ordered Sn0.5Ge0.5 (space group Pmma), applied [100]–[010] shear of +0.75%
functional: PBE
remark: without LO-TO splitting
highest zone-center phonon: 219 cm⁻¹

cubic ZrOS
functional: PET-MAD-S 1.6 (machine-learned potential)
remark: without LO-TO splitting
highest zone-center phonon: 576 cm⁻¹

Mg1 Se1 (space group R3m)
functional: r²SCAN+D4
remark: without LO-TO splitting
highest zone-center phonon: 335 cm⁻¹

ZnSiN2 (space group P3m1)
functional: PBE
remark: without LO-TO splitting
highest zone-center phonon: 985 cm⁻¹

Lu1 O3 Y1 (space group R-3c)
functional: PBE
remark: without LO-TO splitting
highest zone-center phonon: 626 cm⁻¹

cubic InN, (111) in-plane biaxial strain of +1%
functional: PBE
remark: without LO-TO splitting
highest zone-center phonon: 430 cm⁻¹
lab value: InN (F-43m): highest zone-centre phonon 457 cm⁻¹ (film, Raman scattering)

ordered ZnSe0.5Te0.5 (space group P3m1), +3% strain applied along the [0001] axis
functional: Stillinger-Weber (force field)
remark: without LO-TO splitting
highest zone-center phonon: 310 cm⁻¹

Cd3 Mg1 O6 Zn2 (space group P31m), +1% strain applied along the [11-20] axis
functional: r2SCAN
remark: without LO-TO splitting
highest zone-center phonon: 555 cm⁻¹

B1 N1, two-dimensional structure
functional: PET-OMat-S (machine-learned potential)
remark: without LO-TO splitting
highest zone-center phonon: 1338 cm⁻¹

Cd1 Hg1 S1 Te1 (space group P3m1)
functional: PBEsol+D3
remark: without LO-TO splitting
highest zone-center phonon: 278 cm⁻¹

Se2 Si1 (space group Ibam)
functional: PBE+D3(BJ)
remark: without LO-TO splitting
highest zone-center phonon: 493 cm⁻¹
lab value: highest zone-centre phonon 515 cm⁻¹ (bulk chain structure of edge-sharing tetrahedra, Raman)

AlYO3 (space group P3m1)
functional: LDA
remark: without LO-TO splitting
highest zone-center phonon: 737 cm⁻¹

Ge2 Mg1 O6 Zn1 (space group R3)
functional: rigid-ion Morse (force field)
remark: without LO-TO splitting
highest zone-center phonon: 865 cm⁻¹

PbIrPAs (space group P3m1)
functional: PET-OMAD-S (machine-learned potential)
remark: doubtful: it relaxed to a cell whose proportions differ from the given one's by over 8%; without LO-TO splitting
highest zone-center phonon: 386 cm⁻¹

Al1 Ga2 N4 Y1 (space group Pm)
functional: PET-OMat-S (machine-learned potential)
remark: without LO-TO splitting
highest zone-center phonon: 760 cm⁻¹

alpha-MoTe2
functional: rev-vdW-DF2
remark: without LO-TO splitting
highest zone-center phonon: 285 cm⁻¹
lab value: highest zone-centre phonon 290 cm⁻¹ (micro-Raman)